* GaSbSi2 [I-42d, No. 122]: Boltzmann equation in r2SCAN+rVV10 share of the lattice thermal conductivity that is tunnelling between modes at 300 K by the Boltzmann equation in r2SCAN 0.34 %, ratio of the best direction's lattice thermal conductivity to the worst's at 300 K by the Boltzmann equation in r2SCAN 1.09, lattice thermal conductivity in its worst direction at 300 K by the Boltzmann equation in r2SCAN 52.73 W/(m K), mean width of the phonons, as a share of their frequency, at 300 K by the Boltzmann equation in r2SCAN 0.22 %, mean lattice thermal conductivity in r2SCAN with dispersion forces at 300 K 56.0 W/(m K)
* GdS3Sc [Pnma, No. 62]: Boltzmann equation in r2SCAN share of the lattice thermal conductivity that is tunnelling between modes at 300 K by the Boltzmann equation in r2SCAN 13.00 %, mean width of the phonons, as a share of their frequency, in r2SCAN at 300 K 2.3 %
* petedunnite (CaO6Si2Zn): Boltzmann equation in r2SCAN share of the lattice thermal conductivity that is tunnelling between modes at 300 K by the Boltzmann equation in r2SCAN 11.38 %, ratio of the best direction's lattice thermal conductivity to the worst's at 300 K by the Boltzmann equation in r2SCAN 2.05, lattice thermal conductivity in its worst direction at 300 K by the Boltzmann equation in r2SCAN 3.79 W/(m K), mean width of the phonons, as a share of their frequency, in r2SCAN at 300 K 2.0 %, mean lattice thermal conductivity at 300 K by the Boltzmann equation in r2SCAN 5.25 W/(m K)
* As2InK2Na [Ibam, No. 72]: Boltzmann equation in r2SCAN share of the lattice thermal conductivity that is tunnelling between modes at 300 K by the Boltzmann equation in r2SCAN 8.34 %, ratio of the best direction's lattice thermal conductivity to the worst's at 300 K by the Boltzmann equation in r2SCAN 1.70, lattice thermal conductivity in its worst direction at 300 K by the Boltzmann equation in r2SCAN 1.07 W/(m K), mean width of the phonons, as a share of their frequency, at 300 K by the Boltzmann equation in r2SCAN 2.41 %, mean lattice thermal conductivity in r2SCAN at 300 K 1.5 W/(m K)
* Cu2Ga2S3Se [C2, No. 5]: Boltzmann equation in r2SCAN share of the lattice thermal conductivity that is tunnelling between modes at 300 K by the Boltzmann equation in r2SCAN 1.42 %, ratio of the best direction's lattice thermal conductivity to the worst's at 300 K by the Boltzmann equation in r2SCAN 1.16, lattice thermal conductivity in its worst direction at 300 K by the Boltzmann equation in r2SCAN 8.37 W/(m K), mean width of the phonons, as a share of their frequency, at 300 K by the Boltzmann equation in r2SCAN 2.54 %, mean lattice thermal conductivity at 300 K by the Boltzmann equation in r2SCAN 9.08 W/(m K)
* 2H-carborundum: Boltzmann equation in r2SCAN share of the lattice thermal conductivity that is tunnelling between modes at 300 K by the Boltzmann equation in r2SCAN 0.01 %, ratio of the lattice thermal conductivity in r2SCAN at 300 K in the best direction to that in the worst 1.17, lattice thermal conductivity in r2SCAN at 300 K in the worst direction 428.99 W/(m K), mean width of the phonons, as a share of their frequency, in r2SCAN at 300 K 0.1 %, mean lattice thermal conductivity at 300 K by the Boltzmann equation in r2SCAN 477.40 W/(m K) [lab value: SiC (6H, P63mc): thermal conductivity = 4.9 W/(cm K) (300 K)]
* HgMg3Te4 [P-43m, No. 215]: Boltzmann equation in r2SCAN+rVV10 share of the lattice thermal conductivity that is tunnelling between modes at 300 K by the Boltzmann equation in r2SCAN 3.84 %, ratio of the best direction's lattice thermal conductivity to the worst's at 300 K by the Boltzmann equation in r2SCAN 1.00, lattice thermal conductivity in its worst direction at 300 K by the Boltzmann equation in r2SCAN 2.26 W/(m K), mean width of the phonons, as a share of their frequency, at 300 K by the Boltzmann equation in r2SCAN 1.91 %, mean lattice thermal conductivity in r2SCAN with dispersion forces at 300 K 2.3 W/(m K)
* ZnIn2Te4 [I-4]: Boltzmann equation in r2SCAN+rVV10 share of the lattice thermal conductivity that is tunnelling between modes at 300 K by the Boltzmann equation in r2SCAN 1.46 %, ratio of the best direction's lattice thermal conductivity to the worst's at 300 K by the Boltzmann equation in r2SCAN 1.06, lattice thermal conductivity in its worst direction at 300 K by the Boltzmann equation in r2SCAN 3.38 W/(m K), mean width of the phonons, as a share of their frequency, at 300 K by the Boltzmann equation in r2SCAN 1.01 %, mean lattice thermal conductivity at 300 K by the Boltzmann equation in r2SCAN 3.52 W/(m K), mean lattice thermal conductivity in r2SCAN with dispersion forces at 300 K in grains of 50 nm 1.6 W/(m K) [lab value: thermal conductivity = 2.1 W/(m K) (300 K)]
* dysprosium orthotantalate (DyTaO4) [P-1, No. 2]: Boltzmann equation in r2SCAN share of the lattice thermal conductivity that is tunnelling between modes at 300 K by the Boltzmann equation in r2SCAN 15.39 %, ratio of the best direction's lattice thermal conductivity to the worst's at 300 K by the Boltzmann equation in r2SCAN 1.83, lattice thermal conductivity in its worst direction at 300 K by the Boltzmann equation in r2SCAN 2.35 W/(m K), mean width of the phonons, as a share of their frequency, at 300 K by the Boltzmann equation in r2SCAN 2.44 %, mean lattice thermal conductivity in r2SCAN at 300 K 3.49 W/(m K)
* β-beryllium monoxide: Boltzmann equation in r2SCAN share of the lattice thermal conductivity that is tunnelling between modes at 300 K by the Boltzmann equation in r2SCAN 0.16 %, ratio of the lattice thermal conductivity in r2SCAN at 300 K in the best direction to that in the worst 1.84, lattice thermal conductivity in r2SCAN at 300 K in the worst direction 160.8 W/(m K), mean width of the phonons, as a share of their frequency, in r2SCAN at 300 K 0.3 %, mean lattice thermal conductivity at 300 K by the Boltzmann equation in r2SCAN 206.08 W/(m K) [lab value: BeO (P63mc): thermal conductivity = 2.1 W/(cm K) (density 2.8 g/cm3)]
* Cu2CdSnS4 [Pmn21]: Boltzmann equation in r2SCAN+rVV10 share of the lattice thermal conductivity that is tunnelling between modes at 300 K by the Boltzmann equation in r2SCAN 2.32 %, ratio of the lattice thermal conductivity in r2SCAN with dispersion forces at 300 K in the best direction to that in the worst 1.3, lattice thermal conductivity in r2SCAN with dispersion forces at 300 K in the worst direction 4.75 W/(m K), mean width of the phonons, as a share of their frequency, in r2SCAN with dispersion forces at 300 K 1.7 %, mean lattice thermal conductivity at 300 K by the Boltzmann equation in r2SCAN 5.55 W/(m K)
* chalcopyrite zinc silicon diarsenide [I-42d, No. 122]: Boltzmann equation in r2SCAN share of the lattice thermal conductivity that is tunnelling between modes at 300 K by the Boltzmann equation in r2SCAN 0.72 %, ratio of the best direction's lattice thermal conductivity to the worst's at 300 K by the Boltzmann equation in r2SCAN 1.08, lattice thermal conductivity in its worst direction at 300 K by the Boltzmann equation in r2SCAN 20.92 W/(m K), mean width of the phonons, as a share of their frequency, at 300 K by the Boltzmann equation in r2SCAN 0.46 %, mean lattice thermal conductivity at 300 K by the Boltzmann equation in r2SCAN 22.02 W/(m K), mean lattice thermal conductivity in r2SCAN at 300 K in grains of 20 nm 3.71 W/(m K) [lab value: thermal conductivity = 14 W/(m K) (298 K)]